GGA-PBE gives GaAl2InO6 (No. 146) (remark: doubtful) a hole effective mass (harmonic mean over directions) of 2.026 mₑ.

GGA-PBEsol predicts that a neutral As vacancy (V_As) in ordered AlP0.5As0.5 (No. 160) (28-atom supercell, referenced to the pure elements) has a formation energy E_f of 3.8 eV.

r2SCAN+D3(BJ) predicts that a 2D slab of ordered In0.5Ga0.5Se (No. 160) (thickness of 2 layers) has a cleavage energy Ecl of 0.3 J m-2.

GGA-PBE predicts that a neutral Hf vacancy (V_Hf) (site 1 of 2) in ordered Hf0.75Zr0.25O2 (No. 25) (24-atom supercell, referenced to the pure elements) (remark: doubtful: it includes the strain energy of another functional's geometry) has a formation energy E_f of 16.0 eV.

revPBE+D3 predicts that a neutral As vacancy (next to 3 Ga and 1 In) in InGa2As3 (Cm) (30-atom cell) has a computed largest gap near EF of 0.236 eV and a computed energy of the lowest unoccupied state relative to the highest occupied state of 0.000 eV.

DFT-LDA predicts that the B1 BaO (001) surface (5.5 Å thick film) has an ionization potential (IP) of 3.3 eV. As measured, BaO (Fm-3m) has an ionisation energy of 5 eV (photoemission threshold).

GGA-PBEsol predicts that neutral Zn on the In site (Zn_In) in cubic spinel In2ZnO4 (28-atom simulation cell) has a total spin moment ms of the cell of 1 Bohr magnetons and a highest spin moment of any atom of 0.112 Bohr magnetons.

r2SCAN meta-GGA gives the MnS2 (001) surface (No. 205) (10.9 Å thick film) (remark: doubtful: it includes the strain energy of another functional's geometry) a surface formation energy of 0.6 J m-2.

RPBE predicts that RuCo2Ni2 (R-3m) (remark: doubtful: it includes the strain energy of another functional's geometry) has a formation enthalpy of 0.1 eV/atom.

AM05 gives the (010) surface of OsPtO4 (Cmmm) (12.9 Å film) a vacuum work function of 6.2 eV.

RPBE gives the Al5N2P2As (11-20) surface (No. 160) (3.6 Å thick film) an electron affinity χ of 3.4 eV.

MACE-MPA-0+D3(BJ) (machine-learned potential) gives Ba6SnSiO10 (I-42m) (remark: doubtful: the cell and its end members may not have kept one structure) an enthalpy of mixing ΔH_mix from the I4/mcm end members Ba3SiO5 and Ba3SnO5 of 16.18 meV per atom.

GGA-PBE predicts that the ordered NiGe0.5Si0.5 (100) surface (No. 4) (13.6 Å thick film) has an electronic density of states near the Fermi level (within about 0.2 eV) of 0.375 states/eV per atom.

GGA-PBEsol predicts that the IrO2 (001) surface (No. 136) (6.3 Å thick film) has a surface formation energy of 2.6 J m-2.

AM05 gives the orthorhombic ZnSiN2 (100) surface (No. 33) (7.9 Å thick film) (remark: doubtful: it includes the strain energy of another functional's geometry) a surface formation energy of 2.2 J m-2.

HSE06 hybrid DFT predicts that tetragonal rutile SnO2 has a computed bandgap energy of 2.8 eV. As measured, it has a band gap of 3.7 eV (n-type).

HSEsol predicts that Se-site P (P_Se) in ordered AlSe0.5S0.5 (No. 187) (12.5% P substitution) (remark: doubtful) has a total spin moment ms of the cell of 1 Bohr magnetons.

GGA-PBEsol gives a neutral Al vacancy (V_Al) in B2 AlIr (in the aluminum-rich limit, using a cell of 32 atoms) a formation energy E_f of 2.1 eV.

MACE-MPA-0 (machine-learned potential) predicts that the Ta2Se (100) surface (No. 129) (8.4 Å thick film) has a surface formation energy of 1.5 J m-2.

PET-OMat-S (machine-learned potential) predicts that the FeB-type PtY (010) surface (No. 62) (9.0 Å thick film) has a surface formation energy of 1.2 J m-2.

GGA-PBE gives Y2ScAlN4 (P2/m) a volume of 12 A^3/atom.

r2SCAN+D4 predicts that a 2D slab of Sb4SSeTe4 (No. 6) (thickness of 2 layers) (remark: doubtful) has an ionization potential (IP) of 5.6 eV.

r2SCAN meta-GGA predicts that 1T-SnSSe has a computed bandgap energy of 1.0 eV. When SnSSe (alloy, P-3m1) is measured, the band gap is 1.59 eV (nanostructure, diffuse reflectance).

GGA-PBEsol gives Ni-site Pd (Pd_Ni) (next to 8 Ni and 4 Pt) in Ni5Pt2Fe (No. 123) (5% Pd substitution) a lattice parameter a of 5.149 Å, a unit-cell edge length c of 3.595 Å, an average of the 12 shortest interatomic distances from the doping site of 2.613 Å and a volumetric strain based on volume per atom of 1.203 %.